Relaxed structures from a DFT study of interstitial Si in LaAlO3 (R-3c)

They can include metastable forms and reference structures, such as a clean host or a free molecule. Learned potentials proposed many of the starting structures, and made any amorphous part.

A periodic cell (Al16La16O48Si, charge +2), relaxed in r2SCAN with forces of up to 0.44 eV/Å left:
81
Lattice="-5.3688 3.0997 8.7405 -5.3688 -3.0997 -8.7405 0 -6.1993 8.7405" pbc="T T T"
La -5.394 -3.099 -5.462
Al -2.746 -1.533 -4.319
O -6.597 -2.311 -3.369
O -5.34 -4.702 -3.207
O -3.949 -2.416 -3.237
Al -5.378 -3.089 -2.17
O -6.821 -3.835 -1.152
La -5.469 -6.168 -1.137
La -8.087 -1.553 -1.078
La -2.716 -1.554 -1.07
O -5.47 -1.515 -1.089
O -4.14 -3.815 -0.968
Al -2.713 -4.598 -0.02
Al -0.07 -0.033 -0.015
O -6.682 -5.494 0.952
O -9.422 -0.888 0.969
O -4.029 -5.426 1.138
La -5.37 -3.114 1.124
O -2.636 -3.134 1.121
O -4.049 -0.822 1.101
O -1.34 -0.834 1.079
O -6.811 -0.603 1.146
O -5.37 -7.801 1.168
O -7.942 -3.141 1.18
Al -5.436 -6.183 2.211
Al -8.106 -1.591 2.179
Al -2.625 -1.605 2.152
Si -6.549 0.645 2.413
O -8.146 0.175 3.035
O -6.826 -6.887 3.228
O -5.526 -4.602 3.195
O -2.519 0.026 3.234
La -8.079 -4.665 3.286
La -2.716 -4.657 3.286
O -3.961 -2.506 3.269
O -9.421 -2.269 3.277
O -1.331 -2.311 3.325
O -4.158 -6.888 3.442
O -6.721 -2.207 3.389
La -4.745 -0.384 3.811
Al -7.995 -7.702 4.402
Al -5.4 -3.205 4.401
O -9.382 -3.944 5.346
O -6.637 0.688 5.318
O -4.04 -4.056 5.387
O -2.574 -6.271 5.535
O -8.021 -6.231 5.51
La -5.414 -6.206 5.491
O -6.719 -3.91 5.474
O -1.335 -3.901 5.499
La -8.036 -1.562 5.464
La -2.563 -1.632 5.535
O -5.275 -1.709 5.683
O -3.874 0.744 5.666
Al -8.086 -4.653 6.492
Al -2.716 -4.679 6.571
Al -5.408 0.004 6.659
O -9.511 -5.378 7.585
O -8.193 -3.035 7.556
O -2.804 -3.039 7.562
O -6.835 -0.715 7.584
O -5.513 1.615 7.56
O -6.794 -5.358 7.689
O -4.091 -5.392 7.69
La -5.392 -3.109 7.669
O -1.432 -5.341 7.768
O -4.152 -0.704 7.869
Al -5.395 -6.206 8.718
Al -2.72 -1.552 8.764
La -8.385 -4.472 9.519
O -6.682 -2.333 9.698
O -5.57 -4.702 9.909
La -2.681 -4.677 9.868
O -3.977 -2.44 9.895
La -5.413 -0.003 9.858
Al -5.385 -3.072 10.917
O -6.904 -3.928 11.798
O -5.469 -1.566 11.98
O -4.139 -3.919 12.14
Al -5.37 -0.023 13.105
La -5.367 -3.134 14.21

A periodic cell (Al16La16O48Si, charge +4), relaxed in r2SCAN with forces of up to 0.26 eV/Å left:
81
Lattice="-5.3688 3.0997 8.7405 -5.3688 -3.0997 -8.7405 0 -6.1993 8.7405" pbc="T T T"
La -5.569 -3.095 -5.461
O -5.262 -4.604 -3.344
O -6.692 -2.309 -3.272
O -4.059 -2.116 -3.076
Al -5.399 -3.061 -2.147
O -6.732 -3.985 -1.181
La -5.422 -6.2 -1.093
La -8.077 -1.571 -1.14
O -4.064 -3.806 -1.036
La -2.711 -1.529 -1.045
O -5.624 -1.547 -0.892
Al -2.706 -4.663 -0.01
Al -8.047 -4.631 0.012
O -9.431 -0.997 0.879
O -6.71 -5.534 0.998
O -7.756 -3.091 1.1
La -5.324 -3.141 1.068
O -2.564 -3.149 1.055
O -3.993 -0.847 1.069
O -1.325 -0.788 1.089
O -5.262 -7.797 1.155
O -4.045 -5.354 1.158
O -6.821 -0.383 1.574
Al -8.291 -1.715 2.071
Al -2.596 -1.659 2.111
Al -5.399 -6.151 2.208
O -9.455 -2.591 3.125
O -5.631 -4.463 3.215
O -4.007 -2.374 3.207
O -6.721 -6.958 3.259
La -8.079 -4.698 3.283
La -2.712 -4.602 3.274
O -1.35 -2.343 3.292
O -8.683 -0.01 3.258
Si -7.098 -0.002 3.264
La -4.666 0.001 3.285
O -2.557 -0.002 3.282
O -4.085 -6.719 3.429
O -6.844 -1.733 3.471
Al -7.965 -7.639 4.445
Al -5.328 -3.063 4.426
Al -2.916 -7.588 4.483
O -6.838 0.383 4.96
O -4.012 -4.018 5.368
O -9.418 -3.947 5.397
O -2.39 -6.208 5.454
O -7.934 -6.146 5.496
La -5.434 -6.121 5.522
O -6.723 -3.73 5.522
O -5.075 -1.58 5.499
La -2.592 -1.616 5.543
O -3.99 0.846 5.49
O -1.341 -3.767 5.554
La -8.208 -1.652 5.601
Al -2.677 -4.671 6.544
Al -5.331 -0.072 6.533
Al -8.076 -4.636 6.56
O -5.632 1.541 7.442
O -4.031 -5.557 7.535
O -6.738 -0.874 7.52
O -9.436 -5.496 7.586
O -8.242 -3.101 7.645
O -2.873 -3.102 7.649
O -1.363 -5.319 7.735
La -5.364 -3.102 7.65
O -6.735 -5.329 7.765
O -4.03 -0.646 7.76
Al -5.4 3.055 8.7
Al -5.335 -6.13 8.767
La -8.212 -4.554 9.682
O -5.073 -4.614 9.788
La -2.596 -4.591 9.752
O -6.723 -2.468 9.769
La -5.439 -0.086 9.771
O -4.01 -2.182 9.935
Al -5.332 -3.144 10.868
O -6.849 -4.469 11.809
O -4.006 -3.83 12.088
O -5.633 -1.746 12.08
Al -5.4 -0.052 13.085
La -5.321 -3.065 14.226

A periodic cell (Al16La16O48Si), relaxed in r2SCAN with forces of up to 0.13 eV/Å left:
81
Lattice="-5.3688 3.0997 8.7405 -5.3688 -3.0997 -8.7405 0 -6.1993 8.7405" pbc="T T T"
La -5.832 -3.385 -5.08
O -5.268 -4.717 -3.199
O -4.101 -2.209 -3.242
O -6.834 -2.374 -3.121
Al -5.353 -3.106 -2.096
La -5.342 -6.217 -1.079
O -3.939 -3.798 -1.126
La -2.654 -1.55 -1.086
La -8.044 -1.531 -1.055
O -6.617 -4.021 -1.043
O -5.435 -1.611 -1
Al -8.027 -4.653 0.033
Al -2.678 -4.57 -0.015
Al -5.301 -0.045 -0.009
O -5.368 -7.653 0.963
O -7.959 -3.059 1.039
O -2.63 -3.026 0.998
O -4.062 -5.295 1.089
La -5.367 -3.119 1.11
O -9.463 -0.895 1.147
O -1.423 -0.663 1.125
O -6.748 -0.647 1.097
O -6.768 -5.448 1.19
O -4.097 -0.827 1.162
Al -5.374 -6.192 2.19
Al -8.018 -1.608 2.188
Al -2.739 -1.597 2.161
Si -9.34 0.743 2.239
O -1.326 -2.455 3.211
O -6.631 -2.296 3.217
O -6.649 -7.121 3.304
O -3.921 -6.901 3.255
La -8.023 -4.666 3.281
La -2.67 -4.672 3.281
O -9.323 -2.49 3.304
O -3.974 -2.494 3.259
La -5.378 -0.003 3.27
O -5.422 -4.719 3.351
O -8.111 -0.081 3.385
O -2.857 -0.079 3.37
Al -5.366 -3.118 4.361
Al -8.015 1.561 4.424
O -7.971 -6.161 5.398
La -5.355 -6.235 5.449
O -2.595 -6.164 5.404
O -6.78 -3.754 5.427
O -5.281 -1.509 5.4
O -9.461 -3.973 5.523
O -4.087 -3.918 5.541
O -1.404 -3.788 5.495
La -8.062 -1.561 5.476
La -2.733 -1.612 5.535
O -6.778 0.731 5.532
O -4.116 0.925 5.487
Al -8.043 -4.663 6.486
Al -2.664 -4.682 6.571
Al -5.362 0.01 6.563
O -6.564 -5.395 7.51
O -9.288 -5.551 7.648
O -3.915 -5.597 7.644
O -1.255 -5.425 7.584
La -5.289 -3.059 7.601
O -8.123 -3.044 7.578
O -6.623 -0.877 7.64
O -3.938 -0.752 7.595
O -2.741 -3.166 7.739
O -5.427 1.501 7.73
Al -5.372 3.09 8.738
La -7.573 -4.379 9.458
O -5.179 -4.591 9.761
La -5.358 0.003 9.85
La -2.638 -4.664 9.858
O -6.702 -2.217 9.923
O -4.056 -2.176 9.873
Al -5.291 -3.077 10.972
O -6.603 -4.016 12.014
O -3.929 -3.845 11.967
O -5.401 -1.649 12.138
Al -2.729 -4.624 13.145
Al -5.348 -0.1 13.146
La -5.365 -3.115 14.233

A periodic cell (Al16La16O48Si, charge +1, atomic moments summing to 0.7 μB), relaxed in r2SCAN with forces of up to 0.22 eV/Å left:
81
Lattice="-5.3688 3.0997 8.7405 -5.3688 -3.0997 -8.7405 0 -6.1993 8.7405" pbc="T T T"
La -5.746 -3.317 -5.148
Al -2.66 -1.546 -4.317
O -5.285 -4.683 -3.243
O -6.805 -2.378 -3.155
O -4.081 -2.207 -3.2
Al -5.36 -3.111 -2.104
La -5.336 -6.211 -1.077
O -6.639 -4.031 -1.07
O -3.97 -3.824 -1.106
La -2.661 -1.575 -1.082
La -8.033 -1.533 -1.073
O -5.451 -1.627 -0.985
Al -8.028 -4.655 0.028
Al -2.681 -4.568 -0.014
Al -5.292 -0.061 -0.008
Al -0.018 -0.024 -0.013
O -7.977 -3.029 1.015
O -2.65 -3.044 1.027
O -5.316 -7.76 1.106
O -4.035 -5.351 1.101
La -5.357 -3.118 1.108
O -1.45 -0.677 1.095
O -6.772 -0.622 1.098
O -6.738 -5.464 1.157
O -4.116 -0.838 1.19
O -9.53 -0.808 1.267
Al -5.384 -6.185 2.205
Al -8.022 -1.606 2.199
Al -2.732 -1.593 2.176
O -1.306 -2.4 3.226
O -6.622 -2.272 3.212
O -6.684 -7.092 3.301
O -4.01 -7.02 3.263
La -8.03 -4.68 3.289
O -5.402 -4.716 3.341
La -2.665 -4.672 3.276
O -9.31 -2.52 3.304
O -3.956 -2.491 3.291
La -5.37 0.005 3.27
O -8.236 -0.072 3.374
O -2.805 -0.085 3.38
Al -5.367 -3.118 4.362
Al -2.726 1.563 4.406
O -7.995 -6.174 5.413
O -2.595 -6.155 5.38
O -6.798 -3.768 5.396
O -5.294 -1.521 5.414
La -5.355 -6.231 5.463
O -9.485 -3.971 5.54
O -1.423 -3.762 5.495
La -8.059 -1.566 5.478
La -2.742 -1.615 5.538
O -6.761 0.735 5.502
O -4.098 0.897 5.495
O -4.103 -3.928 5.555
Al -8.05 -4.664 6.478
Al -2.665 -4.682 6.572
Al -5.36 0.008 6.562
O -6.539 -5.401 7.483
O -3.893 -5.632 7.648
O -1.231 -5.391 7.595
O -8.107 -3.028 7.551
La -5.269 -3.037 7.576
O -6.647 -0.838 7.637
O -3.957 -0.773 7.604
O -9.275 -5.542 7.684
O -2.757 -3.175 7.747
O -5.393 1.502 7.739
La -7.487 -4.344 9.396
O -5.143 -4.587 9.752
La -2.66 -4.668 9.855
O -6.668 -2.191 9.906
O -4.027 -2.172 9.908
La -5.359 -0.012 9.853
Si -9.26 -5.392 10.853
Al -5.287 -3.071 10.98
O -6.646 -4.018 11.972
O -3.961 -3.865 11.992
O -5.428 -1.646 12.147
Al -5.357 -0.083 13.147
La -5.36 -3.116 14.222

A periodic cell (Al16La16O48Si, charge +3, atomic moments summing to 0.7 μB), relaxed in r2SCAN with forces of up to 0.16 eV/Å left:
81
Lattice="-5.3688 3.0997 8.7405 -5.3688 -3.0997 -8.7405 0 -6.1993 8.7405" pbc="T T T"
La -5.408 -3.107 -5.452
Al -2.755 -1.532 -4.296
O -6.602 -2.332 -3.374
O -5.327 -4.708 -3.2
O -3.955 -2.414 -3.234
Al -5.376 -3.089 -2.166
La -5.486 -6.151 -1.145
O -6.812 -3.838 -1.146
La -8.087 -1.576 -1.091
La -2.708 -1.557 -1.063
O -5.487 -1.507 -1.093
O -4.124 -3.796 -0.962
Al -2.704 -4.598 -0.02
Al -5.38 -0.013 -0.026
Al -0.071 -0.041 -0.018
O -6.686 -5.49 0.969
O -9.383 -0.856 0.957
O -4.036 -5.417 1.136
O -2.617 -3.152 1.143
La -5.366 -3.136 1.111
O -4.026 -0.831 1.074
O -1.316 -0.847 1.102
O -5.381 -7.8 1.166
O -7.945 -3.139 1.177
O -6.753 -0.607 1.229
Al -5.437 -6.18 2.22
Al -8.113 -1.61 2.184
Al -2.628 -1.607 2.16
Si -6.653 0.706 2.344
O -8.115 0.167 3.053
O -6.821 -6.898 3.239
O -5.51 -4.599 3.203
O -2.593 0.018 3.241
La -8.067 -4.664 3.285
La -2.723 -4.638 3.295
O -3.977 -2.461 3.275
O -9.443 -2.257 3.262
O -4.143 -6.901 3.428
O -1.353 -2.303 3.358
O -6.738 -2.209 3.403
La -4.829 -0.333 3.736
Al -8.003 -7.713 4.407
Al -5.395 -3.191 4.403
O -9.36 -3.949 5.32
O -6.63 0.684 5.297
O -4.021 -4.037 5.379
O -2.585 -6.273 5.538
O -8.011 -6.249 5.536
La -5.407 -6.198 5.487
O -6.695 -3.917 5.497
O -1.316 -3.915 5.509
La -8.052 -1.57 5.472
La -2.558 -1.643 5.545
O -5.246 -1.677 5.63
O -3.879 0.702 5.622
Al -8.08 -4.654 6.49
Al -2.715 -4.68 6.571
Al -5.398 -0.005 6.639
O -8.206 -3.03 7.548
O -9.527 -5.367 7.572
La -5.388 -3.094 7.648
O -2.79 -3.045 7.568
O -6.821 -0.723 7.581
O -5.49 1.607 7.551
O -6.811 -5.355 7.743
O -4.11 -5.369 7.687
O -1.446 -5.364 7.774
O -4.144 -0.713 7.857
Al -2.716 -1.554 8.763
La -8.433 -4.438 9.475
O -6.68 -2.378 9.692
La -5.41 -0.004 9.849
La -2.667 -4.668 9.851
O -3.98 -2.446 9.887
O -5.536 -4.754 9.994
Al -5.368 -3.06 10.923
O -6.88 -3.962 11.815
O -5.483 -1.557 11.965
O -4.138 -3.901 12.153
Al -5.37 -0.025 13.104
La -5.375 -3.113 14.214

A periodic cell (Al16La16O48Si, charge +2), relaxed in r2SCAN with forces of up to 0.23 eV/Å left:
81
Lattice="-5.3688 3.0997 8.7405 -5.3688 -3.0997 -8.7405 0 -6.1993 8.7405" pbc="T T T"
La -5.42 -3.101 -5.458
O -5.33 -4.625 -3.317
O -6.757 -2.346 -3.269
O -4.115 -2.182 -3.226
Al -5.437 -3.068 -2.18
O -6.75 -3.974 -1.165
La -8.078 -1.555 -1.132
La -2.716 -1.543 -1.121
La -5.471 -6.239 -1.049
O -4.074 -3.828 -1.045
O -5.541 -1.582 -1.047
Al -2.711 -4.661 0.063
O -3.886 -0.794 0.888
O -6.741 -5.507 1.027
O -9.344 -0.813 0.955
O -5.267 -7.747 1.085
O -7.86 -3.092 1.12
La -5.355 -3.076 1.065
O -2.596 -3.107 1.075
O -4.063 -5.32 1.171
O -1.24 -0.796 1.15
O -6.648 -0.701 1.24
Al -8.149 -1.585 2.099
Al -2.614 -1.607 2.14
Al -5.379 -6.164 2.188
La -4.73 0.357 2.769
O -9.53 -2.393 3.117
O -4.12 -2.297 3.148
O -6.673 -6.995 3.26
O -4.028 -6.867 3.309
La -8.088 -4.635 3.26
O -5.575 -4.552 3.251
La -2.705 -4.621 3.267
O -1.44 -2.357 3.347
O -2.534 -0.013 3.292
O -8.219 -0.074 3.373
O -6.963 -2.176 3.61
Si -6.676 -0.539 4.021
Al -0.067 -3.118 4.339
Al -7.989 -7.689 4.405
Al -2.78 -7.665 4.377
Al -5.374 -3.083 4.396
O -3.984 -3.92 5.329
La -5.412 -6.165 5.441
O -9.401 -3.922 5.39
La -2.712 -1.543 5.442
O -6.932 0.429 5.41
O -4.08 0.855 5.42
O -7.957 -6.184 5.467
O -2.495 -6.224 5.459
O -5.302 -1.567 5.484
O -6.687 -3.844 5.606
O -1.324 -3.811 5.575
La -8.358 -1.775 5.786
Al -2.712 -4.657 6.525
Al -5.378 -0.034 6.546
Al -8.08 -4.705 6.581
O -9.491 -5.502 7.526
O -4.123 -5.505 7.452
O -5.569 1.539 7.544
La -5.39 -3.09 7.647
O -6.737 -0.901 7.634
O -6.816 -5.428 7.741
O -1.425 -5.373 7.743
O -8.248 -3.16 7.724
O -2.866 -3.112 7.659
O -4.029 -0.659 7.68
Al -5.402 -6.201 8.646
Al -2.709 -1.52 8.732
Al -5.38 3.078 8.705
La -2.566 -4.569 9.732
O -5.231 -4.52 9.654
La -8.042 -4.655 9.835
O -6.767 -2.39 9.828
La -5.415 -0.01 9.784
O -4.066 -2.145 9.882
Al -5.399 -3.015 10.897
O -6.694 -4.026 11.963
O -3.936 -3.672 12.021
O -5.548 -1.58 12.054
La -5.354 -3.087 14.159

A periodic cell (Al40La40O120Si, charge +2), relaxed in r2SCAN:
201
Lattice="-2.6844 -4.6495 13.1107 8.0532 7.7492 8.7405 -13.4219 1.5498 4.3702" pbc="T T T"
O -2.824 0.041 3.196
La -0.051 0.017 3.25
O -1.359 2.281 3.261
O 1.296 2.49 3.349
Al -8.065 1.556 4.321
Al -2.701 1.547 4.357
O -1.366 0.635 5.378
O -4.056 0.801 5.409
O 1.326 0.795 5.41
O -9.582 1.053 5.44
O -6.771 0.657 5.486
O -8.174 3.045 5.537
O -2.578 3.047 5.533
La -5.348 3.079 5.488
La -0.038 3.112 5.463
O 2.87 3.067 5.457
Al -5.27 -0.06 6.504
Al 0.009 -0.01 6.53
Al 2.674 4.641 6.543
Si -9.217 2.167 6.753
O -10.833 1.709 7.419
O -9.529 3.765 7.427
O -1.286 -0.847 7.637
O -3.93 -0.686 7.646
La -2.671 1.549 7.644
O -5.223 1.589 7.588
O -0.125 1.584 7.566
O 1.368 3.79 7.593
O -3.999 3.881 7.647
La 5.334 6.184 7.642
O -6.574 -0.982 7.676
O -9.322 -0.637 7.691
O -6.724 3.921 7.722
O -1.318 4.007 7.702
O 4.042 4.002 7.703
La -7.418 1.168 8.172
Al -2.668 -1.572 8.7
Al 0.008 3.107 8.719
Al -10.79 3.13 8.76
Al -5.272 3.162 8.777
O 1.329 2.211 9.74
O -1.406 -2.464 9.757
O -4.083 -2.258 9.82
La -10.707 -0.013 9.849
La -0.005 0.024 9.795
O -9.386 2.184 9.756
O -3.99 2.252 9.79
O -1.339 2.387 9.839
La 2.672 4.641 9.829
La -2.659 4.663 9.836
O 3.941 6.814 9.798
O -1.396 6.862 9.798
O 6.619 7.055 9.803
O -13.281 -0.051 9.883
La -5.224 -0.062 9.925
O -2.577 -0.032 9.871
La -8.024 4.627 9.865
O -5.207 4.649 9.874
O 0.146 4.635 9.854
O 1.266 7.082 9.855
O -7.901 -0.148 10.038
O -6.629 2.417 10.003
Al -2.665 1.589 10.926
Al 2.669 1.565 10.92
Al -5.38 6.205 10.916
Al -0.01 6.211 10.932
Al 5.352 6.195 10.909
Al -8.065 1.555 11.048
O -0.196 -1.486 11.922
O -5.55 7.785 11.942
O -4.009 -3.726 12.047
O -10.884 -1.507 11.951
O -5.517 -1.509 11.958
La -2.775 -1.515 11.962
O -9.377 0.711 12.04
O -4.018 0.723 11.998
O 1.331 0.736 11.955
O -12.031 0.933 12.047
La -10.753 3.104 12.027
O -8.236 3.138 11.999
La -0.009 3.131 12.009
O 2.514 3.134 11.976
O -2.818 3.151 11.989
O -6.689 5.334 11.991
O -1.304 5.347 11.995
O 4.077 5.333 12.01
La 2.69 7.742 12.005
La -2.726 7.756 11.978
O -0.186 7.779 12.036
La -8.062 -1.57 12.058
O -1.342 0.929 12.069
La -5.348 3.111 12.052
O -3.996 5.585 12.074
O 1.378 5.568 12.06
O -6.703 0.932 12.163
Al -10.753 0.008 13.103
Al -5.396 0.016 13.145
Al -0.015 0.081 13.069
Al -8.064 4.647 13.118
Al 2.686 4.645 13.101
Al -2.676 4.676 13.111
O -4.082 -0.899 14.127
O -6.742 3.741 14.144
O 3.976 3.717 14.147
O -4.139 8.365 14.142
La -5.396 -3.094 14.197
O -2.633 -3.117 14.228
O -9.467 -0.927 14.168
O -12.154 -0.669 14.164
O -6.758 -0.717 14.23
O -1.408 -0.691 14.185
La -8.065 1.56 14.238
La -2.698 1.582 14.203
O 0.114 1.552 14.221
La 2.664 1.557 14.191
O -1.381 3.774 14.159
O -9.425 3.952 14.239
O -4.05 3.978 14.224
O 1.299 3.965 14.219
O -7.91 6.166 14.237
La -5.404 6.191 14.189
O -2.497 6.227 14.212
La 0.034 6.177 14.227
O 2.835 6.156 14.214
La 5.39 6.18 14.181
O -7.936 -3.136 14.281
O -10.606 1.521 14.256
O -5.208 1.529 14.277
Al -13.437 -1.542 15.208
Al -8.074 -1.545 15.318
Al -2.757 -1.512 15.31
Al -5.375 3.119 15.306
Al -0.013 3.102 15.293
Al -2.732 7.71 15.275
La -10.761 0.033 16.345
O -8.216 0.052 16.329
O -2.873 0.065 16.313
O 5.229 4.646 16.334
O -5.516 4.716 16.32
O -14.767 -2.385 16.352
O -12.056 -2.161 16.357
La -5.404 0.012 16.396
La -0.048 0.03 16.378
O -1.329 2.245 16.366
O -6.699 2.276 16.384
O 1.363 2.422 16.425
La -8.061 4.644 16.388
La -2.696 4.638 16.392
O -0.158 4.647 16.355
La 2.698 4.6 16.388
O -3.963 6.951 16.41
O -6.658 7.138 16.417
O -9.376 -2.359 16.452
O -6.71 -2.176 16.468
O -9.405 2.452 16.471
O -4.012 2.493 16.466
Al -8.072 1.541 17.486
Al 2.666 1.519 17.48
Al -2.708 1.551 17.478
Al -0.015 6.08 17.518
Al -5.368 6.207 17.471
La -13.732 -1.309 18.266
O -6.753 0.63 18.506
O -1.384 0.619 18.489
O -12.122 0.716 18.457
O 1.274 5.202 18.544
O -4.079 5.27 18.512
O -9.435 0.771 18.587
O -4.07 0.824 18.573
O 1.29 0.853 18.593
O -7.934 3.039 18.624
O -2.545 3.045 18.631
O 2.831 3.042 18.612
La -5.381 3.099 18.57
La -0.018 3.058 18.586
O -6.766 5.485 18.55
O -1.414 5.468 18.564
Al -10.755 0.041 19.645
Al -5.374 0.01 19.668
Al -8.064 4.627 19.65
Al -2.693 4.639 19.661
Al 2.656 4.609 19.663
O -10.935 1.517 20.739
O -5.5 1.599 20.702
O -0.181 1.574 20.72
O -9.38 3.762 20.738
La -5.375 6.194 20.722
La -8.043 1.552 20.762
La -2.7 1.552 20.761
O -3.987 3.81 20.756
O 1.377 3.783 20.787
O -6.683 3.995 20.782
O -1.309 4.017 20.813
Al -5.378 3.108 21.835
Al 5.3 3.073 21.822
Al -0.025 3.092 21.865
O -9.448 2.158 22.872
O -6.758 2.419 22.945
La -8.072 4.64 22.917
La -2.705 4.649 22.919
O -5.252 4.63 22.953

A periodic cell (Al40La40O120Si, charge +4), relaxed in r2SCAN:
201
Lattice="-2.6844 -4.6495 13.1107 8.0532 7.7492 8.7405 -13.4219 1.5498 4.3702" pbc="T T T"
O -2.818 0.003 3.239
O -1.335 2.258 3.247
La -0.252 -0.006 3.26
O 1.348 2.567 3.378
Al -7.972 1.619 4.364
Al -2.691 1.56 4.366
O -6.673 0.691 5.439
O -1.363 0.693 5.421
O 3.005 3.095 5.441
La -5.226 3.165 5.383
O -4.011 0.834 5.455
O -2.565 3.107 5.479
La -0.084 3.152 5.499
O 1.319 0.977 5.627
O -9.513 1.165 5.949
Al -5.218 -0.089 6.488
Al -0.011 0.009 6.567
Al 2.702 4.645 6.551
O -9.493 3.258 7.45
O -1.313 -0.916 7.57
O -6.643 -0.824 7.592
O -11.364 1.534 7.647
Si -9.775 1.537 7.649
La -7.318 1.56 7.638
O -5.188 1.558 7.643
O 1.383 3.721 7.561
O -3.964 3.844 7.628
La 5.357 6.202 7.636
O -3.957 -0.735 7.668
La -2.64 1.548 7.658
O -0.175 1.519 7.707
O -6.653 3.947 7.707
O -1.294 3.97 7.685
O 4.051 4.003 7.7
O -9.486 -0.178 7.848
Al -2.651 -1.571 8.727
Al 0.017 3.101 8.747
Al -7.966 -1.53 8.802
Al -5.211 3.193 8.808
Al -10.947 3.26 8.845
O -9.507 1.92 9.345
O -1.33 -2.425 9.767
O -13.274 0.023 9.776
O -2.507 0.012 9.816
La 0.009 -0.012 9.84
O 1.337 2.222 9.794
O -3.99 2.255 9.825
O -6.669 2.415 9.845
La 2.697 4.642 9.821
La -2.616 4.669 9.849
O 0.197 4.682 9.801
O -1.337 6.905 9.818
O 3.986 6.851 9.774
O 6.668 7.041 9.847
O -4.014 -2.218 9.892
O -7.713 -0.031 9.871
La -5.224 -0.046 9.902
O -1.338 2.47 9.908
La -7.965 4.685 9.854
O -5.159 4.671 9.872
O 1.313 7.146 9.929
La -10.863 -0.122 9.981
Al -7.974 1.481 10.92
Al -2.642 1.574 10.938
Al -5.349 6.213 10.923
Al 0.016 6.211 10.943
Al 5.339 6.166 10.894
O -8.292 3.096 11.845
O -9.386 0.681 11.884
O -1.298 5.292 11.945
La -2.698 7.745 11.942
O -10.892 -1.565 12.03
La -8.034 -1.556 12.03
O -5.54 -1.531 11.989
La -2.688 -1.548 12.008
O -0.157 -1.54 12.001
O 1.39 0.65 11.986
O -3.973 0.657 11.967
La -5.315 3.099 12.036
O -2.844 3.107 12.049
La 0.016 3.102 12.011
O 2.545 3.09 12.01
O -6.686 5.306 11.953
O 4.045 5.314 11.951
La 2.729 7.749 11.983
O -5.58 7.767 11.952
O -4.007 -3.738 12.083
O -12.073 0.839 12.072
O -6.66 0.935 12.112
O -1.29 0.898 12.065
La -10.77 3.098 12.093
O 1.373 5.538 12.069
O -3.986 5.576 12.11
O -0.224 7.75 12.183
Al -10.728 -0.006 13.12
Al -5.35 0.01 13.123
Al 0.015 0.015 13.106
Al -8.074 4.628 13.069
Al 2.711 4.634 13.091
Al -2.65 4.656 13.119
Al -5.393 9.272 13.084
O -4.067 8.306 14.031
O -9.374 -0.854 14.12
O -4.043 -0.911 14.131
O -6.733 3.724 14.081
O -1.342 3.748 14.144
O 4.026 3.76 14.143
La -10.722 -3.089 14.184
O -7.847 -3.083 14.169
La -5.365 -3.087 14.168
O -2.541 -3.139 14.246
O -1.367 -0.684 14.224
O -10.576 1.543 14.186
La -8.044 1.543 14.206
O 0.184 1.531 14.228
O -5.136 1.554 14.209
La -2.659 1.552 14.19
La 2.699 1.56 14.185
O -9.408 3.939 14.213
La -5.462 6.137 14.157
O -7.911 6.161 14.192
O -2.348 6.208 14.21
La 0.103 6.163 14.169
O 2.863 6.164 14.184
La 5.403 6.153 14.202
O -12.056 -0.692 14.291
O -6.709 -0.646 14.261
O -4.036 4.027 14.279
O 1.342 3.975 14.25
Al -2.9 7.582 15.179
Al -13.41 -1.551 15.283
Al -8.036 -1.548 15.271
Al -2.701 -1.527 15.305
Al -10.727 3.089 15.297
Al -5.369 3.091 15.29
Al 0.011 3.127 15.286
O -9.366 -2.466 16.27
O -14.759 -2.413 16.327
O -2.862 0.058 16.341
O -6.693 2.178 16.287
O -0.201 4.799 16.331
O -4.026 6.716 16.267
O -6.689 -2.219 16.43
La -10.72 0.01 16.369
O -8.221 -0.021 16.411
La -5.349 0.023 16.361
La -0.028 0.088 16.375
O -1.303 2.267 16.357
O -9.366 2.418 16.425
La -8.07 4.634 16.375
O -5.603 4.607 16.392
La -2.691 4.568 16.397
La 2.726 4.616 16.391
O 5.214 4.597 16.408
O -6.714 7.052 16.418
O -12.08 -2.241 16.523
O -4.004 2.461 16.466
O 1.361 2.457 16.45
Al 2.688 1.53 17.478
Al -8.037 1.568 17.469
Al -2.679 1.554 17.487
Al -5.389 6.163 17.452
La -13.545 -1.441 18.426
O -10.403 -1.522 18.536
O -12.101 0.598 18.544
O -1.346 0.63 18.495
O -6.703 0.7 18.522
O -7.849 3.118 18.535
O -4.042 5.314 18.521
O 1.359 5.26 18.486
O -4.022 0.869 18.625
O 1.327 0.919 18.637
La -5.359 3.099 18.571
O -2.495 3.097 18.585
La 0.017 3.092 18.591
O 2.908 3.085 18.56
O -6.715 5.546 18.646
O -1.356 5.586 18.587
O -9.386 0.941 18.652
Al -10.661 -0.01 19.593
Al -5.346 0.029 19.683
Al -8.042 4.629 19.651
Al -2.673 4.63 19.668
Al 2.703 4.629 19.657
La -8.001 1.576 20.75
O -9.397 3.7 20.656
O 1.377 3.749 20.689
O -3.989 3.773 20.714
O -10.992 1.411 20.796
O -0.199 1.547 20.765
O -5.477 1.565 20.769
La -2.68 1.557 20.768
O -6.692 3.951 20.806
O -1.299 4.002 20.796
La -5.395 6.17 20.772
Al -5.345 3.105 21.846
Al 0.003 3.103 21.846
O -9.402 2.176 22.845
La -8.04 4.645 22.939
O -5.194 4.657 22.946
O -6.704 2.437 22.999
